Calculations on CoRuTa (P6₃/mmc) (at 3 GPa) with r2SCAN yield a theoretical band gap of 0.00 eV. With HSE06, we obtain for Hf₂Mg₂AsP₃ (Pm) (at 1.5 GPa) a theoretical band gap of 0.00 eV. With r2SCAN, we obtain for CuAuHf (P4/nmm) a theoretical band gap of 0.00 eV. Calculations on In₃Co₃Pd₂ (P6̄2m) with SOGGA11 yield a theoretical band gap of 0.00 eV. With r2SCAN+SOC, we obtain for RhVSb (F4̄3m) (at 7.5 GPa) a theoretical band gap of 0.00 eV. With DD-r2SCANH, we obtain for BeNaAs (P6₃/mmc) a theoretical band gap of 2.26 eV. With HSE06, we obtain for InNbO₄ (indium orthoniobate) (C2/m) a theoretical band gap of 5.38 eV. Calculations on CaAg2 (Imma) (+1.5% biaxial strain in the (010) plane) with BEEF-vdW yield a theoretical band gap of 0.00 eV. Calculations on Ga₂B₂P₃Sb (R3m) (on the lattice of Al2B2P3Sb) with PBEsol yield a theoretical band gap of 0.51 eV. With evGW0@r2SCAN, we obtain for rock-salt zinc(II) oxide (Fm3̄m) a theoretical band gap of 2.75 eV. In the lab, ZnO (phase not stated) shows a band gap of 3.37 eV (bulk literature value). With HSE06, we obtain for half-Heusler PdScSb a theoretical band gap of 0.48 eV. In the lab, it shows a band gap of 0.23 eV. With rSCAN, we obtain for Co₂MoTi₃ (Fmm2) a theoretical band gap of 0.00 eV. With LDA+SOC, we obtain for Bi2Te3-type diindium tritelluride (R3̄m) (-2.4% uniaxial strain along [0001]) a theoretical band gap of 0.00 eV. Experiment gives unstrained In2Te3 (α, F-43m) a band gap of 1.1 eV (298 K). Calculations on CsGeSbCl6 (P312) with r2SCAN yield a theoretical band gap of 3.38 eV. Calculations on CaGa6 (P4/mmm) with HSE06 yield a theoretical band gap of 0.00 eV. Calculations on MnCoTe (F-43m) (+3% uniaxial strain along [111]) with rMS-RPBEl yield a theoretical band gap of 0.00 eV. Calculations on CaB₂SiO₆ (R3̄) with HSE06 yield a theoretical band gap of 7.85 eV. Calculations on V₂W (I4₁/amd) with HSE06 yield a theoretical band gap of 0.00 eV. Calculations on MgCa₃O₄ (Cmmm) (-0.8% uniaxial strain along [001]) with HSE06 yield a theoretical band gap of 5.57 eV. Calculations on GeSiC (P3m1) with HSE12s+SOC yield a theoretical band gap of 0.00 eV. Calculations on Ti₂WTa₂ (I4mm) with HSE06 yield a theoretical band gap of 0.00 eV. With r2SCAN, we obtain for Ca4Al3CoO10 (C2) a theoretical band gap of 0.57 eV. Calculations on Zn₂HgMgSe₄ (P4̄m2) (-4.5% biaxial strain in the (001) plane, other dimensions held) with WC yield a theoretical band gap of 1.09 eV. With HSE06, we obtain for PdPtGe (P4/nmm) a theoretical band gap of 0.00 eV.